Computed values

ZnLi (Pm-3m) by WC => volume per atom 14.2 A^3/atom; vs expt.: ZnLi (Fd-3m): volume = 15.14 Å³/atom (diffraction)
hexagonal NbSSe (No. 187), +3% [0001] uniaxial strain by GFN1-xTB (tight binding) => density of states N(E) averaged over approximately EF ± 0.4 eV 1.044 states/eV per atom, energy relative to the unstrained structure 7.048 meV/atom, σ_uniaxial (tensile > 0) 4.486 GPa
orthorhombic InCuCoSb (No. 31), (001) biaxial strain, ε = +2.4% by PBE => volume per atom 18.6 A^3/atom
tetragonal Pb3O2Se (No. 139) by MACE-MPA-0 (machine-learned potential) => E_f -0.73 eV atom⁻¹
trigonal PbCdSeTe (No. 156) by PBEsol => E_f -0.30 eV atom⁻¹
tetragonal CoMnSrAs2 (No. 119), (001) biaxial strain, ε = +1.6% by LDA => calculated band gap 0.00 eV
rhombohedral BiSbSTe2 (No. 160) by LDA (remark: without LO-TO splitting) => ω_max(Γ) 209 1/cm
orthorhombic Pb2SnSiGe4 (No. 38), (010) biaxial strain, ε = -0.75% by r2SCAN => first-shell Sn bond distance (max.) 2.660 angstrom, strain component in the direction normal to (010) 0.444 %
trigonal Ta2HfN3 (No. 164) by PBEsol => volume per atom 10.7 A^3/atom
monoclinic ZrGeSiO6 (No. 3) by PBE => E_f -2.54 eV atom⁻¹
zinc-blende GaSb (F-43m), +0.8% biaxial strain in the (110) plane by LDA => energy relative to the unstrained structure 1.139 meV/atom, average in-plane stress (tensile positive) 0.849 GPa
trigonal Sb2Te2ClI (No. 156) by PET-OMAD-S+D3(BJ) (machine-learned potential) (remark: without LO-TO splitting) => ω_max(Γ) 204 1/cm